Computed values

Compound, Space group, experiment, Functional, Compression modulus [GPa]
Cu2CdSnTe4, #121, -, r2SCAN+rVV10, 52
Ca24CrRu5O36, #147, -, r²SCAN, 119
Ti4Rh3, #139, -, r²SCAN, 187
Sr2MoO4, #64, -, r2SCAN+U, 131
2H-MoS2, P63/mmc, "bulk modulus 53.4 GPa (powder, energy-dispersive synchrotron XRD in a diamond anvil cell)", r2SCAN+rVV10, 55
Zr6ZnGa, #123, -, r²SCAN, 100
Fe7Ge3, C2/m, -, r2SCAN+rVV10, 147
La31Bi, #221, -, r²SCAN, 25
wolframite-type MnMoO4, #13, -, r2SCAN+rVV10, 137
zinc-blende AlSb, -, bulk modulus 58.1 GPa, r²SCAN, 56
La2Zn5Pb, #63, -, r²SCAN, 69
α-BiNbO4, -, -, r2SCAN+rVV10, 95
NbW15Rh48, Fmm2, -, r²SCAN, 310
CuBe2AlTe4, #121, -, r2SCAN+rVV10, 60
MgZn15Si8O40, #1, -, r²SCAN, 101
Ni2ZrSn, #225, -, r²SCAN, 162
Nb2RuB2, P4/mnc, -, r²SCAN, 283
Rb2Ba6Sb5HO, #140, -, r2SCAN+rVV10, 28
Ga2GeO5, Cmcm, -, r²SCAN, 208
K2ZnSe2, #72, -, r2SCAN+rVV10, 27
MoPd4, #166, -, r²SCAN, 202
Be35IrO36, #156, -, r²SCAN, 220
Y3Bi2Te, Immm, -, r2SCAN+rVV10, 63
Mg15Hf48SnN16, #42, -, r²SCAN, 125